{"formula": "HgCoC4N4Se3S", "sg": "P1, triclinic", "case": "at the lattice parameters of CdHgC4N4Se3S", "xc": "GW (G₀W₀@HSE06)", "calculated band gap [eV]": 4.0}
{"formula": "Ga2PtRh3", "sg": "P2/m, monoclinic", "xc": "HISS", "calculated band gap [eV]": 0.0}
{"formula": "Ge3Ga3Sb3SeS2", "sg": "P31m, trigonal", "case": "+2% strain along [11-20], no Poisson relaxation", "xc": "r²SCAN+D3(BJ)", "calculated band gap [eV]": 0.7}
{"formula": "Bi4As2SeS3", "sg": "Cm", "xc": "HSE06 hybrid DFT", "calculated band gap [eV]": 0.6}
{"formula": "SnGaAuZr", "sg": "P-1, triclinic", "xc": "HSE06 hybrid DFT", "calculated band gap [eV]": 0.0}
{"formula": "ZnSr2Te2F2", "sg": "P-4m2, tetragonal", "case": "+3.6% equibiaxial strain in (100)", "xc": "DD-RSH-CAM", "calculated band gap [eV]": 2.6}
{"formula": "Al2BeTe3Se", "sg": "P1, triclinic", "xc": "HSE06 hybrid DFT", "calculated band gap [eV]": 2.4}
{"formula": "Ta5V", "sg": "P4/mmm", "case": "-3% uniaxial strain along [110]", "xc": "HSE06 hybrid DFT", "calculated band gap [eV]": 0.0}
{"formula": "SrLiAs", "sg": "P-6m2, hexagonal", "xc": "QSGW", "calculated band gap [eV]": 1.7}
{"formula": "mercury(II) molybdate", "sg": "C2/c, monoclinic", "case": "-1.2% equibiaxial strain in (100)", "xc": "DD-RSH-CAM", "calculated band gap [eV]": 4.4}
{"formula": "MoZr2Si6", "sg": "C222, orthorhombic", "xc": "HSE06 hybrid DFT", "calculated band gap [eV]": 0.0}
{"formula": "niobium monoxide", "sg": "Pm-3m, cubic", "case": "ε_[111] = -0.5%, uniaxial", "experiment": "unstrained NbO (Pm-3m): band gap = 0 eV (a metal, no gap)", "xc": "HSE12s", "calculated band gap [eV]": 0.0}
{"formula": "GaCs2Cl5", "sg": "I4mm, tetragonal", "xc": "AM05", "calculated band gap [eV]": 3.6}
{"formula": "Ga3Zn", "sg": "P-6m2, hexagonal", "case": "at the lattice parameters of ZnAl3", "xc": "HISS", "calculated band gap [eV]": 0.0}
{"formula": "Cd3Zn2S4Se", "sg": "R3m", "case": "-0.5% uniaxial strain along [11-20]", "xc": "r²SCAN+D3(BJ)-ATM", "calculated band gap [eV]": 1.2}
{"formula": "Sr6ZrO8", "sg": "Fm-3m", "case": "+4.5% uniaxial strain along [111]", "xc": "CAM-B3LYP", "calculated band gap [eV]": 8.1}
{"formula": "MgNaAs", "sg": "R-3m, rhombohedral", "xc": "HSE06 hybrid DFT", "calculated band gap [eV]": 1.8}
{"formula": "Ta2MoIr", "sg": "Fm-3m", "xc": "WC", "calculated band gap [eV]": 0.0}
{"formula": "PbPt2Sc", "sg": "Fm-3m, cubic", "xc": "rMS-RPBEl", "calculated band gap [eV]": 0.0}
{"formula": "Ag2BaSi2", "sg": "I4/mmm, tetragonal", "case": "-1% equibiaxial strain in (110)", "xc": "DFT (PBEsol)", "calculated band gap [eV]": 0.0}
{"formula": "CaClI", "sg": "C2/m, monoclinic", "case": "1 GPa", "xc": "PBEsol+D3", "calculated band gap [eV]": 4.0}
{"formula": "SiSn", "sg": "P-6m2, hexagonal", "case": "1.5 GPa", "xc": "HSE06 hybrid DFT", "calculated band gap [eV]": 0.7}
{"formula": "Li3Sr", "sg": "Pm-3m, cubic", "xc": "WC", "calculated band gap [eV]": 0.0}
{"formula": "GaAlCO", "sg": "Pmm2, orthorhombic", "xc": "r2SCAN meta-GGA", "calculated band gap [eV]": 1.4}